| Formula | Symmetry | expt. | Method | Result |
|---|---|---|---|---|
| beryllium hexaaluminate (BeAl<sub>6</sub>O<sub>10</sub>) | P2<sub>1</sub>/c, #14 | BeAl6O10 (phase not stated): formation enthalpy = -1344.9 kcal/mol, or -3.4306 eV/atom (298 K) | rev-vdW-DF2 | formation energy from the elements -3.19 eV per atom |
| BaSn<sub>2</sub>S<sub>5</sub> | Pccn, #56 | volume = 25.21 Å³/atom (293 K, diffraction) | optB86b-vdW | average volume per atom 25.2 Å³ per atom |
| NaIn(TeO<sub>3</sub>)<sub>2</sub> | Pbca, #61 | volume = 14.96 Å³/atom (298 K, diffraction) | LAK | average volume per atom 15.6 Å³ per atom |
| HgCr2Se4 | Fd-3m | band gap = 0.8 eV (295 K, optical absorption edge) | optB88-vdW | calculated electronic band gap 0.00 eV |
| A15 Nb<sub>3</sub>Au | - | Debye temperature = 280 K (A15, calorimetric) | OFR2 | longitudinal sound velocity 5.04 km s⁻¹; shear sound velocity 2.43 km s⁻¹; Debye temperature 305 K |
| D03 triiron aluminide | - | formation enthalpy = -78 kJ/mol, or -0.202 eV/atom (assessed experimental data) | PBE0 | formation energy from the elements -0.12 eV per atom |
| lithium orthomolybdate (Li<sub>2</sub>MoO<sub>4</sub>) | R-3, #148 | - | vdW-DF2 | longitudinal sound velocity 4.95 km s⁻¹; shear sound velocity 2.56 km s⁻¹; Debye temperature 351 K |
| tetragonal dimolybdenum nitride | - | Mo2N (fcc, Fm-3m): Young's modulus = 401 GPa (film, nanoindentation) | PBE+U | rigidity modulus μ of the isotropic aggregate 91.3 GPa; isotropic modulus of elasticity E 218 GPa; ν (polycrystalline) 0.191; C11 262 GPa; C12 67.3 GPa; C13 31.0 GPa |
| Mg<sub>3</sub>Al<sub>2</sub>Si<sub>3</sub>O<sub>12</sub> | Ia-3d, #230 | - | PBE0 | maximum phonon frequency at Γ with the non-analytical term correction 1075 1/cm |
| theta-Fe<sub>4</sub>Al<sub>13</sub> | C2/m, #12 | - | r2SCAN+D3 | formation energy from the elements -0.23 eV per atom |
| beta-GaS | P63/mmc | electronic permittivity = 6.54 (beta, hexagonal layered, single crystal, in the basal plane, 300 K, refractive index dispersion from transmission and reflection) | PBE0 | optical permittivity ε<sub>opt</sub> 4.89 |
| α-lithium iridate | - | bulk modulus = 106 GPa (single crystal, synchrotron single-crystal XRD to 3.8 GPa) | r2SCANh, Reuss's bound, as under hydrostatic pressure | B<sub>0</sub> 134 GPa |